{"compound": "Mo2YB6", "space_group": "P6/mmm", "method": "HSE", "calculated Eg [eV]": 0.00}
{"compound": "ordered Sn0.125Si0.875C", "space_group": "R3m", "method": "r2SCAN+SOC", "calculated Eg [eV]": 0.91}
{"compound": "PdRu", "space_group": "P-3m1", "method": "HSE", "calculated Eg [eV]": 0.00}
{"compound": "Pt5Mn", "space_group": "Cmmm", "system": "+1% (010) biaxial strain", "method": "SCAN+rVV10", "calculated Eg [eV]": 0.00}
{"compound": "SnGe2", "space_group": "P-3m1", "method": "HSE12", "calculated Eg [eV]": 0.00}
{"compound": "PdRh5", "space_group": "P4/mmm", "method": "DFT-LDA", "calculated Eg [eV]": 0.00}
{"compound": "SnIn5Ni6", "space_group": "R32", "method": "HSE", "calculated Eg [eV]": 0.00}
{"compound": "ordered CaMgSi1.5Ge1.5", "space_group": "Pm", "method": "GGA-PBEsol", "calculated Eg [eV]": 0.00}
{"compound": "NiCr4AgS8", "space_group": "F-43m", "system": "using the AgCr4NiSe8 cell parameters", "method": "HSE", "remark": "doubtful", "calculated Eg [eV]": 0.28}
{"compound": "Ga2SeS", "space_group": "C2/m", "method": "DD-PBE0+SOC", "calculated Eg [eV]": 2.25}
{"compound": "Au2CaGeS2Se2", "space_group": "C2", "method": "r2SCAN+D3(BJ)", "calculated Eg [eV]": 1.51}
{"compound": "ordered ZnSe0.25Te0.75", "space_group": "I-42m", "method": "DFT-LDA", "calculated Eg [eV]": 1.18}
{"compound": "AlGaNP", "space_group": "P3m1", "system": "-0.75% [11-20] uniaxial strain", "method": "rSCAN", "remark": "doubtful: the cell isn't fully relaxed", "calculated Eg [eV]": 0.00}
{"compound": "Zn2SiO4", "space_group": "I-42m", "system": "at 6 GPa", "method": "PBEsol+D3(BJ)", "calculated Eg [eV]": 2.78, "lab value": "Zn2SiO4 (willemite, R-3) at ambient pressure: band gap 5.4 eV"}
{"compound": "RuNbAs", "space_group": "F-43m", "method": "DFT-LDA", "calculated Eg [eV]": 0.23}
{"compound": "Mo2NbZrN4", "space_group": "Pmm2", "method": "HSE", "calculated Eg [eV]": 0.00}
{"compound": "ordered Cs2.5Rb0.5AuBr2", "space_group": "C2", "method": "HSE", "calculated Eg [eV]": 3.77}
{"compound": "MnCaTe2O8", "space_group": "C2/m", "method": "r2SCAN0", "remark": "doubtful: the cells may differ in a second way, such as a distortion that only some of them made, so their differences needn't come from the stated change", "calculated Eg [eV]": 2.23}
{"compound": "LiPt5", "space_group": "P4/mmm", "method": "GGA-PBEsol", "calculated Eg [eV]": 0.00}
{"compound": "Pd2Nb3", "space_group": "I4/mmm", "method": "HSEsol", "calculated Eg [eV]": 0.00}
{"compound": "Ca2Mg2Au4AlGa", "space_group": "C222", "system": "-4.5% biaxial strain in the (010) plane, other dimensions held", "method": "SCAN", "calculated Eg [eV]": 0.00}
{"compound": "Zn2TaTi3", "space_group": "P-3m1", "method": "HSE", "calculated Eg [eV]": 0.00}
{"compound": "EuCo2Ge2", "space_group": "I4/mmm", "method": "HSEsol", "calculated Eg [eV]": 0.00}
{"compound": "Cd2ZnSe3", "space_group": "P3m1", "system": "-2% [0001] uniaxial strain", "method": "HSE", "calculated Eg [eV]": 1.65, "lab value": "unstrained Cd2ZnSe3 (alloy, P63mc): band gap 1.99 eV (295 K, photoluminescence)"}